Calculated properties

Compound, Symmetry, System, Method, Remark, Result, measured
CsNbS2, P-6m2, -, MGGAC, -, harmonic mean of the directional hole effective masses 0.522 m_0, -
SnZr₄Ge, No. 74, -, DFT-LDA, doubtful: it includes the strain energy of another functional's geometry, formation energy per atom -0.61 eV per atom, -
Al₃In₃P₅Sb, No. 8, -, r2SCAN+D4, -, average volume per atom 24.2 A^3/atom, -
Cs₃FrBr₄, No. 65, -, r²SCAN, doubtful, harmonic mean of the directional hole effective masses 1.636 m_0, -
AuNa₄IBrCl, No. 10, [001] axis strained uniaxially by -0.8%, PBE0, -, theoretical lowest direct bandgap 3.537 eV, -
LiK₂CsCl₄, No. 65, -, HSE, -, theoretical band gap 6.10 eV, -
MgSr₂Sb₂, No. 36, -, HSE, -, lowest Γ-point phonon frequency excluding acoustic modes (imaginary reported as negative) 59.87 1/cm, -
Hg₂AgBSe₄, No. 31, -, HSE, -, formation energy per atom -0.24 eV per atom, -
CdRhPdZn, F-43m, -, GGA-PBEsol, -, density of states within about 0.2 eV of the Fermi energy 0.235 states/eV per atom; average electron speed at the Fermi level 7.627 10⁵ m/s, -
ZnNbTi₂, No. 139, -, vdW-DF2, -, average volume per atom 17.4 A^3/atom, -
Cu₃HfS₄, No. 215, -, r2SCAN+SOC, -, formation energy per atom -0.72 eV per atom, -
Hf₂N₂S, No. 71, -, HSE, -, theoretical lowest direct bandgap 3.176 eV, -
TaNb3Co4Ge4, P-43m, -, HSE, -, theoretical band gap 1.69 eV, -
Pd₂MgCa₂, No. 12, -, r2SCAN+D3(BJ), -, average volume per atom 22.1 A^3/atom, -
Mg₂HgS₃, No. 8, -, MACE-MPA-0 (machine-learned potential), -, highest Γ-point phonon frequency of the simulation cell 334.9 1/cm, -
CdSnGeZnO4, Pm, -, DFT-LDA, doubtful, ⟨ε∞⟩ 9.047; n∞ (orientational average) 3.008, -
Pd₄Ca₂SiGeSb₂, No. 38, lattice parameters set to Ca₂Pd₄SiGeAs₂ values, r²SCAN, without LO-TO splitting, ω_max(Γ) 385 1/cm, -
Cu₃Si₂, No. 166, -, PET-OMAD-S (machine-learned potential), -, average volume per atom 12.2 A^3/atom, -
Sc₂Se₂Te, No. 71, "+1.5% biaxial strain in (100), no Poisson relaxation", PET-OMat-S (machine-learned potential), -, "strain energy 4.029 meV atom⁻¹; average in-plane normal stress (+ tensile, − compressive) 1.488 GPa", -
Sc4InAl2N7, R3m, -, PET-MAD-S 1.6 (machine-learned potential), -, lowest Γ-point phonon frequency excluding acoustic modes (imaginary reported as negative) 88.37 1/cm; average lattice thermal conductivity at room temperature 10.27 W m-1 K-1; lattice contribution to the thermal conductivity normal to the c axis at room temperature 11.86 W m-1 K-1; lattice thermal conductivity parallel to c (300 K) 7.102 W m-1 K-1; average κL at room temperature (isotopically pure) 10.28 W m-1 K-1, -
marcasite-type OsSb₂, -, -, r²SCAN, -, mass per unit volume 11.08 g/cm^3; average nearest-neighbor distance 2.644 angstrom; a 5.966 angstrom; unit-cell parameter b 6.722 angstrom; lattice constant c 3.243 angstrom; mean distance between the antimony site and the 4 closest atoms 2.718 angstrom, "density 11.291 g/cm³ (loellingite), a = 5.938, b = 6.696, c = 3.204 Å (298 K, diffraction, on the paper's own axes)"
AlGaN₂, No. 166, "+2.4% strain along [11-20], no Poisson relaxation", HSE03, -, theoretical lowest direct bandgap 3.719 eV, -
GaFe₃Si₂, No. 123, -, r²SCAN, -, density of states within about 0.4 eV of the Fermi energy 0.555 states/eV per atom; highest Γ-point phonon frequency of the simulation cell 460.7 1/cm, -
AlIrHfBa, No. 216, -, PET-OMat-S (machine-learned potential), without LO-TO splitting, ω_max(Γ) 232 1/cm, -